wurtzite SiGe (P63mc) by optB88-vdW -> cell volume per atom 22.1 Å^3/atom
Y<sub>2</sub>In<sub>3</sub>BN<sub>6</sub> (Cm, monoclinic) by PET-MAD-S 1.6 (machine-learned potential) -> cell volume per atom 14.6 Å^3/atom
K2CuAs (Cmcm), at 1.5 GPa by optB88-vdW -> cell volume per atom 26.0 Å^3/atom
platinum palladium silicide PtPdSi (F-43m, cubic) by DFT-PBE -> cell volume per atom 15.8 Å^3/atom
ordered Na<sub>0.5</sub>Li<sub>0.5</sub>PbCl<sub>3</sub> (P4/mmm, tetragonal), at 3 GPa by DFT-PBE -> cell volume per atom 32.4 Å^3/atom
Mg2Cd2SeTe3 (Fmm2), +1.6% biaxial strain in the (001) plane by DFT-PBEsol -> cell volume per atom 32.3 Å^3/atom
MnHg<sub>2</sub>Ga<sub>2</sub> intermetallic (Fmmm, orthorhombic) by MACE-MPA-0 (machine-learned potential) (remark: not the ground state) -> cell volume per atom 21.7 Å^3/atom
CaH2 (P42/mnm), at 16 GPa by PET-MAD-S 1.6+D3(BJ) (machine-learned potential) -> cell volume per atom 11.2 Å^3/atom; vs lab value: CaH2 (Pnma) at ambient pressure: volume 12.25 Å³/atom (150 K, diffraction)
SnCSi<sub>2</sub>O<sub>8</sub> (Imm2, orthorhombic) by DFT (r2SCAN) -> cell volume per atom 9.9 Å^3/atom
ordered In<sub>0.5</sub>Al<sub>0.5</sub>GaSe<sub>3</sub> (Cm, monoclinic) by DFT-PBEsol -> cell volume per atom 23.3 Å^3/atom
magnesium sulfide MgS (P6<sub>3</sub>mc, hexagonal) by DFT-PBE -> cell volume per atom 23.6 Å^3/atom; vs lab value: MgS (Fm-3m): volume 17.61 Å³/atom (diffraction)
Ti<sub>3</sub>W<sub>3</sub>Ir<sub>2</sub> intermetallic (Pmm2, orthorhombic), +2.4% biaxial strain in the (001) plane by MACE-MPA-0 (machine-learned potential) -> cell volume per atom 15.7 Å^3/atom
HfGeSiN<sub>4</sub> (Cm, monoclinic), -1.2% biaxial strain in the (001) plane by PET-OMAD-S+D3(BJ) (machine-learned potential) -> cell volume per atom 10.3 Å^3/atom
YRu3SnSi (P-6m2), +1.2% biaxial strain in the (0001) plane by PET-OMat-S (machine-learned potential) -> cell volume per atom 18.3 Å^3/atom
In<sub>3</sub>P<sub>2</sub>Sb (P3m1, trigonal), -1% biaxial strain in the (0001) plane by DFT-PBEsol -> cell volume per atom 27.7 Å^3/atom
ordered Hf<sub>0.5</sub>Zr<sub>0.5</sub>SiS<sub>4</sub> (Pmm2, orthorhombic), at 7.5 GPa by PET-OMat-S (machine-learned potential) -> cell volume per atom 18.6 Å^3/atom
Pb2HfTaO6 (P4/mmm) by DFT-PBEsol -> cell volume per atom 13.6 Å^3/atom
lithium gallium telluride LiGaTe<sub>2</sub> (R3m, rhombohedral) by PET-OMat-S (machine-learned potential) -> cell volume per atom 30.8 Å^3/atom
ordered Zr<sub>0.75</sub>Hf<sub>0.25</sub>O<sub>2</sub> (P4/mmm, tetragonal) by DFT (r2SCAN) -> cell volume per atom 10.9 Å^3/atom
ordered Ga<sub>0.5</sub>Al<sub>0.5</sub>P<sub>0.5</sub>Sb<sub>0.5</sub> (R3m, rhombohedral), +1.5% biaxial strain in the (10-10) plane by PET-OMat-S (machine-learned potential) -> cell volume per atom 25.6 Å^3/atom
GeSi<sub>2</sub>N<sub>4</sub> (R3m, rhombohedral), at 10 GPa by CHGNet 0.3.0 (machine-learned potential) -> cell volume per atom 8.7 Å^3/atom
hexagonal Na<sub>3</sub>P (P6<sub>3</sub>/mmc, hexagonal) by DFT-PBEsol -> cell volume per atom 23.1 Å^3/atom; vs lab value: volume 23.32 Å³/atom (165 K, diffraction)
hexagonal-diamond Ge (P63/mmc), -0.8% biaxial strain in the (10-10) plane by GFN1-xTB (tight binding) -> cell volume per atom 24.1 Å^3/atom; vs lab value: unstrained Ge (Fd-3m): volume 22.64 Å³/atom (298 K, diffraction)
HfNbO₄ (P4̄m2) by DFT-PBE -> cell volume per atom 11.0 Å^3/atom
nickel indium antimonide Ni<sub>2</sub>InSb (Pmma, orthorhombic), -1% uniaxial strain along [001] by DFT-PBE -> cell volume per atom 17.6 Å^3/atom
lead zirconium tin oxide Pb<sub>2</sub>ZrSnO<sub>6</sub> (Fm-3m, cubic) by SevenNet-0 (machine-learned potential) -> cell volume per atom 14.4 Å^3/atom
GeBi<sub>4</sub>Te<sub>7</sub> (P-3m1, trigonal), at 1 GPa by GFN1-xTB (tight binding) -> cell volume per atom 28.5 Å^3/atom
Ge<sub>5</sub>C<sub>3</sub> (Amm2, orthorhombic), at 15 GPa by DFT-PBE -> cell volume per atom 13.3 Å^3/atom
FePt intermetallic (Pm-3m, cubic) by EAM (force field) (remark: not the ground state) -> cell volume per atom 12.3 Å^3/atom; vs lab value: FePt (P4/mmm): volume 13.70 Å³/atom (diffraction)
tungsten ruthenium iridium oxide WRuIr<sub>2</sub>O<sub>8</sub> (Pmmm, orthorhombic), -3% biaxial strain in the (001) plane by DFT-PBE -> cell volume per atom 10.6 Å^3/atom
copper gallium tungsten oxide CuGaW<sub>2</sub>O<sub>8</sub> (P2, monoclinic), -3% biaxial strain in the (001) plane by MACE-MPA-0 (machine-learned potential) -> cell volume per atom 11.1 Å^3/atom
rutile SnO<sub>2</sub> by DFT-PBEsol -> cell volume per atom 12.2 Å^3/atom; vs lab value: volume 11.92 Å³/atom (diffraction)